Computed values

| formula | symmetry | case | experiment | functional | remark | result |
|---|---|---|---|---|---|---|
| GdCuOSe | P4/nmm | +1.5% uniaxial strain along [100] | - | DFT-HSE06 | - | maximum atom-resolved spin moment 6.931 μB; ΔE vs. the undeformed cell 1.738 meV per atom; uniaxial stress (tension positive) 2.188 GPa |
| SnSi3 | P3m1 | on the lattice of GeSi3 | - | r2SCAN+rVV10 | - | electronic DOS in a window of about ±0.4 eV centered on the Fermi energy 0.104 states/eV per atom |
| ScRuGa5 | P4/mmm | - | - | DFT-HSE06 | - | electronic DOS in a window of about ±0.2 eV centered on the Fermi energy 0.283 states/eV per atom; Voigt–Reuss–Hill shear modulus 49.02 GPa; Hill-averaged Young's modulus 126.8 GPa; C11 183.9 GPa; C12 31.34 GPa; C13 82.77 GPa |
| CdNiSnSe4 | I-4 | - | - | DFT-r2SCAN | not the ground state | maximum atom-resolved spin moment 1.284 μB |
| TiRhAg2 | I4/mmm | - | - | rev-vdW-DF2 | - | lowest q = 0 optical phonon frequency ν_opt (minus sign if imaginary) 58.69 1/cm |
| L12 titanium trialuminide | Pm-3m | - | TiAl3 (tI8, I4/mmm): bulk modulus 105.6 GPa (polycrystal, average of single-crystal constants) | DFT-r2SCAN | - | bulk modulus 117 GPa |
| ordered Nb0.5Ta1.5Si | Fmm2 | on the lattice of HfTa3Si2 | - | BEEF-vdW | - | electronic DOS in a window of about ±0.2 eV centered on the Fermi energy 0.609 states/eV per atom |
| CdZn5STe5 | Cm | - | - | DFT-PBEsol | - | mean atomic volume 27 Å³/atom |
| cubic perovskite yttrium monoaluminate | - | - | - | TASK | - | effective mass of electrons 0.50 m0 |
| NaH2SI | Pmma | - | - | DFT-HSE06 | - | calculated E_gap 4.8 eV |
| YAl | Pm-3m | - | - | DFT (LDA) | - | electronic DOS in a window of about ±0.4 eV centered on the Fermi energy 0.411 states/eV per atom |
| 1T-HfSe2 | P-3m1 | +3.6% shear strain between [1-100] and [11-20] | unstrained HfSe2 (P-3m1): band gap 1.1 eV | vdW-DF3-opt1 | - | calculated E_gap 0.2 eV |
| Pt4Au | C2/m | - | - | PET-OMat-S (machine-learned potential) | without LO-TO splitting | highest Γ-point phonon frequency 175 1/cm |
| BaAgP | P63/mmc | - | - | DFT (LDA) | doubtful: the gap is so narrow that the bands may be crossed or inverted | calculated direct gap E_g,dir 0.221 eV |
| Al3AsSb2 | P3m1 | - | - | DFT-PBEsol | doubtful: two programs disagree under PBEsol | in-plane (⊥ c) lattice thermal conductivity at 300 K 28.75 W/(m K) |
| GaB2P2Sb | P3m1 | - | - | AK13 | - | reciprocal of the direction-averaged inverse hole effective mass 0.254 m0 |